Simulation summary

- AuCu2Zn (Pmmm): HSE06 hybrid DFT calculated band gap 0.0 eV
- monoclinic SiSbTe3 (P21/m): HSE06 hybrid DFT calculated band gap 0.0 eV [experimental value: SiSbTe3 (R-3): band gap = 0.6 eV (powder, optical absorption edge)]
- tetragonal In2Al3PAs4 (I-4m2), shear strain of +2.4% between the [001] and [100] directions: DFT-LDA calculated band gap 0.9 eV
- monoclinic InGa2AlN2As2 (Pm), under an applied pressure of 4 GPa: GGA-PBEsol calculated band gap 0.0 eV
- w-BN (P63mc): rVV10 calculated band gap 5.4 eV [experimental value: BN (hexagonal, P63/mmc): band gap = 5.8 eV (298 K)]
- tetragonal CsRbCd2P2 (P4mm), ε_biax = -0.8% in the (001) plane: GGA-PBEsol calculated band gap 0.6 eV
- 1T-ZrTe2 (P-3m1), +4.5% uniaxial strain along [1-100]: HSE06+D3(BJ) calculated band gap 0.0 eV
- Ba2As (I4/mmm): rVV10 calculated band gap 0.0 eV